With PET-OMAD-S+D3(BJ) (machine-learned potential), we obtain for InGaSe2 (space group P63mc) a volume of 25.1 Å³ per atom.
Calculations on α-GeTe with DFT-PBE yield a volume of 28.1 Å³ per atom. In experiments on GeTe (Fm-3m), the volume is 27.16 Å³/atom (diffraction).
With DFT-PBEsol, we obtain for CoAg (space group P-6m2) (-2% biaxial strain in the (11-20) plane) a volume of 13.5 Å³ per atom.
Calculations on Li2NiSiO4 (space group Fmm2) with PET-OMat-S (machine-learned potential) (remark: doubtful) yield a volume of 10.4 Å³ per atom.
With DFT-PBEsol, we obtain for SnCu2Ag (space group P-6m2, hexagonal) a volume of 17.4 Å³ per atom.
With DFT-PBE, we obtain for GaAlN2 (space group Ima2) a volume of 11.2 Å³ per atom.
Calculations on Ir2Co3Si10 (space group R-3m, rhombohedral) (-1.6% biaxial strain parallel to (010)) with DFT-r2SCAN yield a volume of 13.3 Å³ per atom.
Calculations on PbCsClBr2 (space group P4/mmm, tetragonal) (ε_[100] = -4.5%, uniaxial) with PET-OMAD-S (machine-learned potential) yield a volume of 37.5 Å³ per atom.